First-principles data

The (11-20) surface of rhombohedral Ba2PCl in R-3m, No. 166 (6.9 Å film) was studied in PBEsol, where its ionization energy equals 2.91 eV.

Within LDA, an indium substitutional on silicon (InSi) (site 3 of 3) in tetragonal Si5C3Ge2 in I-4m2, No. 119 (10% In) is found to have a density of electronic states g(E) within roughly 0.4 eV on either side of the Fermi level of 0.148 states/eV per atom.

The (001) surface of eta-AuSn4 in Ccce (6.7 Å film) was studied in PBE, where its avg. NN distance r_NN equals 2.736 Å, its vertical distance between the film's topmost and bottommost nuclei equals 4.898 Å and its separation of the closest pair of atoms equals 2.722 Å.

The (100) surface of HfO2 in Pca21 (7.8 Å film) was studied in PBEsol, where its ionization energy equals 7.22 eV.

Within r2SCAN+rVV10, a neutral tin-site vacancy (VSn) in tetragonal KAu4Sn2 in I4/mcm, No. 140 (28-atom cell, from the pure elements) (remark: doubtful: it includes the strain energy of another functional's geometry) is found to have a formation energy E_f of 1.57 eV.

Experiment gives Na2SO4 (Fddd) a static permittivity of 7.9 (298 K). Within PBE, thenardite (Na2SO4) is found to have an ε_s of 6.0.

Within MACE-MPA-0 (machine-learned potential), cubic SnSi7C8 in F-43m, No. 216 is found to have a bulk modulus B of 199 GPa.

Experiment gives Li (Im-3m) a plasma energy of 6.4 eV (by fitting optical data). Within revPBE, Li in Fm-3m is found to have a density of electronic states g(E) within roughly 0.4 eV on either side of the Fermi level of 0.491 states/eV per atom, a ħω_p (directional average) of 6.645 eV and an orientationally averaged ρλ figure of merit of 9.507 10⁻¹⁶ Ω m².

Within PBE+D3(BJ), Sn3Ge in P3m1 is found to have an E_form of 0.07 eV per atom.

Within PBE, cubic CdAgZn2 in Fm-3m, No. 225 (remark: doubtful: it includes the strain energy of another functional's geometry) is found to have a ΔH_mix relative to AgZn (Pm-3m) and CdZn (Pm-3m) of 3.191 meV per atom.

The (1 1 0) surface of Si (9.7 Å film, hydrogen-capped) was studied in PBE, where its electron affinity equals 3.64 eV.

Within r2SCAN, the (0 1 0) surface of monoclinic SnGe3Se2Te2 in Cm, No. 8 (10.3 Å film) (remark: doubtful: it includes the strain energy of another functional's geometry) is found to have a specific surface energy of 0.25 J/m².

monoclinic AlGa3P2As2 in Cm, No. 8 was studied in HSE03, where its computed band-gap energy equals 1.84 eV.

Within PBEsol, the (1 1 0) surface of tetragonal TiZrCN in P4/mmm, No. 123 (6.7 Å film) is found to have a computed band-gap energy of 0.00 eV.

Within PET-OMAD-S (machine-learned potential), Mo2WO9 in P-3m1 is found to have a Debye temperature (elastic) of 655.5 K.

Within PBE, an oxygen substitutional on nitrogen (ON) (next to 1 Hf, 1 Nb and 4 Zr) in monoclinic Hf2Zr3NbN6 in P2/m, No. 10 (1 in 12) (remark: doubtful: it includes the strain energy of another functional's geometry) is found to have an energy of substitution of -1.03 eV.

A neutral O vacancy (next to 1 Ge and 2 Si) in GeSiO4 in Cmmm (under +2% of biaxial strain in the (001) plane ({001} on the underlying tetragonal axes), 24-atom cell, from the pure elements) was studied in SevenNet-l3i5 (machine-learned potential), where its formation energy E_f equals 4.36 eV.

Within r2SCAN+rVV10, a neutral sulfur-on-tellurium antisite defect (STe) in orthorhombic WMoS3Te in Imm2, No. 44 (24-atom cell, from the pure elements) (remark: doubtful: it includes the strain energy of another functional's geometry) is found to have a formation energy E_f of -1.61 eV.

Within PBE+D3, a germanium substitutional on indium (GeIn) in orthorhombic InOBr in Pmmn, No. 59 (1 in 8) (remark: doubtful: the moment doesn't fit the electron count, so bands are partly filled on this k-mesh) is found to have a net μ_spin per cell of 0.777 μ_B and a largest atomic spin magnetic moment of 0.220 μ_B.

As measured, bulk PbTe (cubic, Fm-3m) has a band gap of 0.31 eV (298 K). Within WC, the (0 0 1) surface of rock-salt PbTe in Fm-3m, No. 225 (9.7 Å film) is found to have a computed band-gap energy of 0.86 eV.

Within PBEsol, the (0 0 1) surface of monoclinic Ni2GeSi in P21, No. 4 (9.2 Å film) is found to have an avg. NN distance r_NN of 2.287 Å, a vertical distance between the film's topmost and bottommost nuclei of 8.497 Å and a separation of the closest pair of atoms of 2.184 Å.

Within HSE06, triclinic Zn4Ge2SnSiN8 in P1, No. 1 is found to have a computed band-gap energy of 2.86 eV.

cubic SiGe7 in P-43m, No. 215 was studied in PBEsol, where its lattice parameter along the a axis equals 5.649 Å.

Within revPBE, orthorhombic Rb2Pd3Se4 in Fddd, No. 70 (remark: doubtful: it includes the strain energy of another functional's geometry) is found to have an E_form of -0.74 eV per atom.

Within HSEsol, a sheet of Zr2SSe2Te is found to have a computed band-gap energy of 0.66 eV.

Within LDA, the (1 0 0) surface of monoclinic AlTaO4 in C2/m, No. 12 (17.4 Å film) is found to have an electron affinity of 4.30 eV.

orthorhombic Si2GeO6 in C222, No. 21 was studied in PBEsol, where its electron effective mass m* equals 0.54 m0.

A neutral oxygen interstitial (O_{i}) in orthorhombic MgSiP2O8 in Amm2, No. 38 (24-atom cell) was studied in HSE06 (remark: doubtful), where its computed widest gap in the density of states around E_F equals 3.010 eV.

A sheet of MoSeTe in Pm (2 layers) was studied in rSCAN (remark: doubtful), where its electron affinity equals 3.99 eV.

In the lab, Ge (Fd-3m) shows a vacancy formation energy of 192.9 kJ/mol, or 1.999 eV. Within GFN1-xTB (tight binding), the neutral vacancy (VGe) in tetragonal Ge in I41/amd, No. 141 (under +0.5% of biaxial strain in the (001) plane, 32-atom cell, from the pure elements) is found to have a formation energy E_f of 0.92 eV.

Within PBEsol, a neutral copper-site vacancy (VCu) in tetragonal CuO in P42/mmc, No. 131 (32-atom cell, O-rich) is found to have a formation energy E_f of -0.02 eV.

A neutral tellurium-on-phosphorus antisite defect (TeP) in a sheet of AsPTe3 (30-atom cell, from the pure elements) was studied in revPBE+D3(BJ) (remark: doubtful: it includes the strain energy of another functional's geometry), where its formation energy E_f equals 0.45 eV.